Simulation summary

| compound | space group | functional | result | observed |
|---|---|---|---|---|
| Hf3CP | Cmcm | DFT-r2SCAN | R at λ = 450 nm 44 %; R at λ = 550 nm 49 %; R at λ = 633 nm 52 %; R at λ = 650 nm 52 % | - |
| NdNiO2 (neodymium nickel oxide) | P4/mmm | r²SCAN+U | R at λ = 450 nm 22 %; R at λ = 550 nm 19 %; R at λ = 633 nm 16 %; R at λ = 650 nm 16 % | - |
| intermetallic FePd9Bi2 | P4/mmm | DFT-r2SCAN | N(E_F) including spin-orbit coupling 0.44 per eV per atom | - |
| V5Cr4Fe | P4/mmm | DFT-r2SCAN | ε_2 at 0.5 eV excluding the intraband (Drude) term 49; ε_2 at 0.75 eV excluding the intraband (Drude) term 31; ε_2 at 1 eV excluding the intraband (Drude) term 27; ε_2 at 1.25 eV excluding the intraband (Drude) term 20; ε_2 at 1.5 eV excluding the intraband (Drude) term 21; ε_2 at 2 eV excluding the intraband (Drude) term 23 | - |
| KC4O2F2 | P2/c | DFT-r2SCAN | hole effective mass at 4° from the c axis 16 m_e; hole effective mass along the b axis 16 m_e; hole effective mass at 4° from the normal to the bc plane 49 m_e | - |
| BaSr2Au | R3m | DFT-r2SCAN | magnetic moment 0.00 Bohr magnetons per atom | - |
| intermetallic HfCu2Zn4 | I4/mmm | DFT-r2SCAN | NN Cu–Cu separation 2.43 angstrom; NN Zn–Zn separation 2.50 angstrom; Hf–Zn nearest-neighbor distance 2.74 angstrom | - |
| strontium tin oxide | Imma | DFT-r2SCAN | EFG V_zz (Sr) -4.24 ×10²¹ V/m²; EFG asymmetry parameter η at the Sr site 0.47; unsigned quadrupole coupling constant (QCC) of Sr 31.2 MHz; highest zero-field quadrupole resonance frequency of the Sr nuclei 5.11 MHz; EFG V_zz (Sn) 0.92 ×10²¹ V/m²; EFG asymmetry parameter η at the Sn site 0.67 | SrSnO3 (Pnma): field gradient asymmetry 0.73 (for Sr, by nuclear magnetic resonance), quadrupole coupling 31.6 MHz (for Sr, for ⁸⁷Sr, by nuclear magnetic resonance) |